galena (PbS), (001) facet, 11.7 Å film / HSE / electron affinity 2.9 eV; vs expt.: PbS (Fm-3m): electron affinity 4.6 eV (300 K)
B1 In1 Sb2 (space group P3m1), (11-20) facet, 8.1 Å film / LDA / electron affinity 4.4 eV
Cl6 K2 Pd1 (space group Fm-3m), (111) facet, 5.7 Å film / HSE06@PBE / electron affinity 5.2 eV
Sb1 Sc1 Se2 Te1 (space group R3m), freestanding sheet, 1 layer / AM05 (remark: doubtful) / electron affinity 4.7 eV
BiSbS3, sheet / r²SCAN / electron affinity 5.0 eV
Cd1 Cl2 (space group P-4m2), freestanding sheet, 1 layer / PBE+D3 / electron affinity 4.2 eV
zinc-blende GaSb (space group F-43m), (110) facet, 17.6 Å film / PBE+rVV10L / electron affinity 4.1 eV; vs expt.: electron affinity 4.06 eV (single crystal, (110) face, photoelectric threshold minus gap)
α-SnSe, freestanding sheet, 4 layers / LDA / electron affinity 4.0 eV; vs expt.: SnSe (orthorhombic (GeS-type, Pnma)): electron affinity 4.03 eV ((100) face, photoemission plus optical absorption)